Computed values

Experiment gives C11H12FIN4O3 (P1) at ambient pressure a volume of 10.30 Å³/atom (293 K, diffraction). C11H12FIN4O3 (P1) (at a pressure of 0.5 GPa) was studied in rVV10, where its mean atomic volume equals 9.5 Å^3/atom.
In experiments on CoIn5Yb (P4/mmm), the volume is 22.07 Å³/atom (diffraction). CoIn5Yb (P4/mmm) was studied in GGA-PBEsol, where its mean atomic volume equals 21.4 Å^3/atom.
CuRh8 (I4/mmm) (at a pressure of 12 GPa) was studied in GFN1-xTB (tight binding), where its mean atomic volume equals 13.4 Å^3/atom.
Ga4Al2PSb5 (R3) was studied in GGA-PBEsol, where its mean atomic volume equals 27.2 Å^3/atom.
γ-CMo (P-6m2) (uniaxial strain ∥ [1-100]: +1%) was studied in BEEF-vdW, where its mean atomic volume equals 10.5 Å^3/atom.
Within PET-OMat-S (machine-learned potential), ordered PbS0.4Se0.4Te0.2 (R3m) is found to have a mean atomic volume of 29.8 Å^3/atom.
Within r²SCAN, Ag2Au3CuIn4Sn2 (C2) is found to have a mean atomic volume of 22.4 Å^3/atom.
ordered PtSi0.5Sn0.5 (Fdd2) was studied in MACE-MPA-0 (machine-learned potential) (remark: doubtful: it relaxed to a cell whose proportions differ from the given one's by over 8%), where its mean atomic volume equals 17.9 Å^3/atom.
Cd4Pd6SnPb (C2/m) was studied in HSE, where its mean atomic volume equals 17.6 Å^3/atom.
V4Ru8Ga3Si (Pmmm) (-2% uniaxial strain along [010]) was studied in PET-OMat-S (machine-learned potential), where its mean atomic volume equals 13.4 Å^3/atom.
As measured, Pb2Y (Cmcm) has a volume of 27.77 Å³/atom (diffraction). Within DFT-LDA, Pb2Y (I4_1/amd) is found to have a mean atomic volume of 28.6 Å^3/atom.
Within PET-OMat-S (machine-learned potential), Ni2Ru5Si4 (P3m1) is found to have a mean atomic volume of 13.3 Å^3/atom.
Cd2O8Zr3 (C2/m) (+0.5% equibiaxial strain in (010)) was studied in r²SCAN, where its mean atomic volume equals 14.4 Å^3/atom.
AgAu2Ni3Pb2 (Amm2) was studied in r²SCAN, where its mean atomic volume equals 18.4 Å^3/atom.
CrMgRu2Zn (Pmmn) (+0.75% equibiaxial strain in (100)) was studied in HSE, where its mean atomic volume equals 14.1 Å^3/atom.
Cs3F3MoO3 (R3) was studied in PET-MAD-S 1.6+D3(BJ) (machine-learned potential), where its mean atomic volume equals 21.2 Å^3/atom.
GaMg3Sn4 (Pmmm) (-1% equibiaxial strain in (001)) was studied in SevenNet-l3i5 (machine-learned potential), where its mean atomic volume equals 24.2 Å^3/atom.
Within PET-MAD-S 1.6 (machine-learned potential), Ca3LaRh4Sn8 (Cm) (at a pressure of 2 GPa) is found to have a mean atomic volume of 21.9 Å^3/atom.
CoHf3NiSi4 (Cm) was studied in HSE, where its mean atomic volume equals 14.9 Å^3/atom.
PTa (I4_1md) was studied in SCAN, where its mean atomic volume equals 15.5 Å^3/atom.
Experimentally, GeHfO4 (I41/a) has a volume of 10.34 Å³/atom (diffraction). GeHfO4 (Cmmm) was studied in r²SCAN, where its mean atomic volume equals 10.9 Å^3/atom.
Within rSCAN, Pb2Se4SnZn (P4/mmm) is found to have a mean atomic volume of 26.7 Å^3/atom.
HfSe6TiZr (Cm) (uniaxial strain ∥ [100]: +2%) was studied in r2SCAN+D3(BJ), where its mean atomic volume equals 24.5 Å^3/atom.
Experimentally, Bi (R-3m) has a volume of 35.38 Å³/atom (diffraction). Bi (P6_3/mmc) was studied in GGA-PBEsol, where its mean atomic volume equals 30.0 Å^3/atom.
Within r²SCAN, GeSi4Sn (P3m1) is found to have a mean atomic volume of 22.8 Å^3/atom.
Within DFT-LDA, Hf2N2Zr (R3m) is found to have a mean atomic volume of 13.4 Å^3/atom.
Within OFR2, SrGe2Se3 (Immm) is found to have a mean atomic volume of 24.7 Å^3/atom.
CdCs2Se3SnTe (Cm) was studied in HSE, where its mean atomic volume equals 36.4 Å^3/atom.
GeSi5 (P3m1) (uniaxial strain ∥ [11-20]: +1.2%) was studied in Tersoff (force field), where its mean atomic volume equals 20.6 Å^3/atom.
Measurements on BaO3Ti (P4mm) find a volume of 12.85 Å³/atom (diffraction). tetragonal BaO3Ti (P4mm) was studied in SOGGA, where its mean atomic volume equals 12.5 Å^3/atom.
CdS4Sn3 (P-43m) was studied in GGA-PBEsol, where its mean atomic volume equals 31.0 Å^3/atom.
Measurements on O12WY6 (R-3) at ambient pressure find a volume of 13.45 Å³/atom (diffraction). Within PET-OMAD-S (machine-learned potential), O12WY6 (R-3) (at a pressure of 12 GPa) is found to have a mean atomic volume of 12.4 Å^3/atom.